DFT results

Formula & Space group & Theory & Estimated lowest 4f→5d absorption energy of Ce³⁺ [eV] \\
\hline
BaGaF$_5$ & P2$_1$2$_1$2$_1$ & PBEsol ΔSCF, scaled to measurement & 4.83 \\